## KBiS2 (potassium bismuth sulfide) (space group P4/mmm), (110)-oriented surface, slab thickness = 11.8 Å
GGA-PBE results
electron affinity (EA): 4.1 eV

## Rb2TeBrCl5 (space group I4mm)
r2SCAN meta-GGA results
highest Γ-point phonon frequency of the simulation cell: 278.8 cm^-1

## MgLa2O4 (magnesium lanthanum oxide) (space group I4/mmm)
PBE+D3(BJ) results
remark: doubtful
hole effective mass mh* harmonically averaged over directions: 1.836 m₀

## Y3SiF5 (space group P-62m), neutral Y vacancy, 27-atom simulation cell
GGA-PBE results
remark: doubtful
total magnetization of the cell: 1 Bohr magnetons

## NbWS3Se (space group P3m1), As-on-S substitution (site 3 of 3), As doping level: 8.33%
optB86b-vdW results
remark: doubtful
density of states within about 0.4 eV of the Fermi energy: 0.495 states/eV per atom

## intermetallic WMo (100) surface (space group C2/m), slab thickness = 4.4 Å
GGA-PBEsol results
density of states within about 0.2 eV of the Fermi energy: 1.060 states/eV per atom

## MgS (magnesium sulfide) (space group P63mc), (10-10)-oriented surface, slab thickness = 10.5 Å
GGA-PBE results
electron affinity (EA): 4.0 eV

## Ta2O5 (tantalum oxide) (space group C2/m), (001)-oriented surface, slab thickness = 6.9 Å
HSE06@PBE results
electron affinity (EA): 3.1 eV
observed: Ta2O5 (phase not stated): electron affinity 3.3 eV

## BeAl2O4 (space group P21/m)
r2SCAN meta-GGA results
average volume per atom: 10 Å³/atom
observed: BeAl2O4 (Pnma): volume 8.16 Å³/atom (diffraction)

## MgZn3O4 (magnesium zinc oxide) (space group Amm2), (010)-oriented surface, slab thickness = 11.9 Å
GGA-PBE results
surface energy σ: 2.5 J/m²

## MgCdZn2S4 (space group Cm), (010) surface, 5.9 Å film
r2SCAN meta-GGA results
surface energy σ: 0.5 J/m²

## SiGe3 (11-20) surface (space group P3m1), 8.0 Å film with H-terminated surfaces
GGA-PBEsol results
E_surf with the bulk solid and H2 molecules as reference states: 0.198 J/m²

## MoO2Br2, Cl-on-O substitution (site 2 of 2) in a sheet, Cl doping level: 25%
r2SCAN meta-GGA results
ionisation energy: 6.1 eV

## vacancy-ordered double perovskite Cs2SnI6
DFT-LDA results
remark: doubtful: it includes the strain energy of another functional's geometry
formation enthalpy: -1.2 eV/atom

## Hg5SSe4 (space group R3m)
GGA-PBEsol results
remark: without LO-TO splitting
maximum zone-center phonon frequency (no LO-TO splitting): 246 cm^-1

## Zn4Se3Te (space group P1)
DFT-LDA results
average volume per atom: 23 Å³/atom

## alpha-quartz GeO2 (0001) surface, slab thickness = 19.0 Å
r2SCAN meta-GGA results
computed band gap: 4.2 eV
observed: bulk GeO2 (hexagonal, quartz type, P3121): band gap 6.6 eV

## InGaAs2 (indium gallium arsenide) (space group P3m1), (11-20)-oriented surface, slab thickness = 10.5 Å
GGA-PBE results
surface energy σ: 0.4 J/m²

## baddeleyite-type TiO2 (010) surface (space group P21/c), slab thickness = 4.9 Å
GGA-PBEsol results
ionisation energy: 6.7 eV
observed: TiO2 (anatase, I41/amd): ionisation energy 7.3 eV (valence band maximum relative to vacuum)

## Si3CGe2 (space group I-4m2), neutral C antisite on the Ge site, 30-atom simulation cell
GGA-PBEsol results
mean radial displacement of the defect's first coordination shell (positive outward): -0.355 angstrom
maximum atomic displacement in the host lattice: 0.430 angstrom

## Al2Ga2AsPSb2 (space group Pm), neutral Al vacancy (next to 1 As and 3 Sb), 32-atom simulation cell
GGA-PBE results
remark: doubtful
total magnetization of the cell: 0.246 Bohr magnetons
maximum spin magnetic moment on a single atom: 0.024 Bohr magnetons

## hcp Cu (11-20) surface (space group P63/mmc), slab thickness = 5.1 Å
GGA-PBEsol results
remark: doubtful: it includes the strain energy of another functional's geometry
surface energy σ: 2.2 J/m²
observed: Cu (Fm-3m): mean surface energy 1.725 J/m² (crystal-vapour)

## clinopyroxene MgGeO3 (001) surface (space group C2/c), slab thickness = 7.7 Å
GGA-PBE results
electron affinity (EA): 4.6 eV

## Ag2CeYSe4 (space group C2/m)
PET-OMat-S (machine-learned potential) results
average volume per atom: 25 Å³/atom